Calculated properties

At the r²SCAN level, Be$_4$MgO$_5$ in Cmc2$_1$, no. 36 shows a calculated least direct gap of 6.89 eV. At the GGA-PBE level, CdTe in P4/nmm, no. 129 shows a volume of 35.8 Å³/atom. Experimentally, CdTe (F-43m) has a volume of 34.01 Å³/atom (diffraction). According to r²SCAN, cesium hydrogen sulfate (CsHSO₄) in P1, no. 1 has an electronic permittivity by r2SCAN of 2.27. According to r2SCAN+U, perovskite VCdO$_3$ has a density of 6.58 g/cm³ and an energy above competing phases of 45 meV/atom. According to GGA-PBE, Ca$_2$CO$_2$F$_4$ in Cmc2$_1$, no. 36 has a formation energy of -3.01 eV/atom. At the r²SCAN level, Al$_2$CeLaO$_6$ in R32, no. 155 (remark: the magnetic order is undecided) shows a lead of parallel spins over the best other order of -0.1 meV per magnetic atom. At the r2SCAN+U level, Mn$_2$AgF$_5$ in Imm2, no. 44 shows a largest atomic moment of 4.27 μB, a magnetisation of 0.00 T and a lead of parallel spins over the best other order of -9 meV per magnetic atom. According to r²SCAN, NdMn₆GaGe₅ (neodymium manganese gallium germanide) in Amm2, No. 38 has a density of 7.16 g/cm³, an energy above competing phases of 76 meV/atom and a states at Fermi level of 0.39 per eV per atom.